Al<sub>3</sub>As<sub>8</sub>Ga<sub>5</sub> in Amm2 by HSE06 hybrid DFT → computed band-gap energy 1.86 eV
β-O by r²SCAN+D3(BJ) → computed band-gap energy 2.34 eV
D022 Pt<sub>3</sub>V in I4/mmm, uniaxially strained by -3% along [001], zero transverse strain by TM → computed band-gap energy 0.00 eV
SeSn<sub>2</sub> in P6<sub>3</sub>/mmc by AM05 → computed band-gap energy 0.00 eV
MoO<sub>12</sub>W<sub>3</sub> in I4mm, ε<sub>biax</sub> = -1% in the (110) plane by GW (G0W0@r²SCAN) → computed band-gap energy 1.13 eV
Mn<sub>2</sub>P<sub>2</sub>Ta in I4/mmm by PBEsol+DMFT → computed band-gap energy 0.00 eV
HIOSr in C2/m, lattice fixed to that of SrHOBr by TASK → computed band-gap energy 6.40 eV
CGe<sub>9</sub>Si<sub>2</sub> in P3m1 by HSE06 hybrid DFT → computed band-gap energy 0.00 eV
Cu<sub>2</sub>LuMg in Amm2 by r²SCAN-L → computed band-gap energy 0.00 eV
O<sub>6</sub>Pd<sub>3</sub>Zn in Cmmm by HSE06 hybrid DFT → computed band-gap energy 1.16 eV
pyrite-type NiP<sub>2</sub> by SCAN → computed band-gap energy 0.00 eV; vs experimental value: NiP2 (C2/c): optical gap 0.73 eV (300 K, direct)
Al<sub>2</sub>BGaN<sub>4</sub> in P2/m by HSE06 hybrid DFT → computed band-gap energy 3.07 eV
GeRb<sub>2</sub>Sb<sub>2</sub> in Ibam by DFT (PBEsol) → computed band-gap energy 0.42 eV
Fe<sub>5</sub>Pb in P4/mmm by LDA (VWN) → computed band-gap energy 0.00 eV
Fe<sub>3</sub>NiPt<sub>2</sub> in C2/m, under 3 GPa by HSE12s → computed band-gap energy 0.00 eV
CoSc<sub>2</sub>Ta in Imm2, ε<sub>biax</sub> = +1% in the (010) plane by r2SCAN meta-GGA → computed band-gap energy 0.00 eV
Hf4TaC5 in I4/m by HISS → computed band-gap energy 0.00 eV
CdMg<sub>2</sub>O<sub>7</sub>Zn<sub>4</sub> in R3m, ε_[0001] = -4.5%, uniaxial by HLE17 → computed band-gap energy 1.87 eV
VNi7 in Fm-3m, +2% biaxial strain in the (001) plane by PBEsol+DMFT → computed band-gap energy 0.00 eV
CuFeNi<sub>6</sub> in P4/mmm by r²SCAN+SOC → computed band-gap energy 0.00 eV
CoSSb in P2<sub>1</sub>/c by PBEsol+DMFT → computed band-gap energy 0.00 eV; vs experimental value: CoSSb (Pbca): band gap 0.69 eV (polycrystal, Arrhenius slope of the intrinsic resistivity above 700 K)
S<sub>2</sub>SnSr in R-3m by r2SCAN meta-GGA → computed band-gap energy 1.58 eV
GeO<sub>4</sub>Sn in Cm by DD-r²SCANH → computed band-gap energy 4.05 eV
Be<sub>5</sub>Hg<sub>3</sub>S<sub>7</sub>Se in P3m1, ε<sub>biax</sub> = +0.8% in the (10-10) plane by CAM-B3LYP → computed band-gap energy 3.99 eV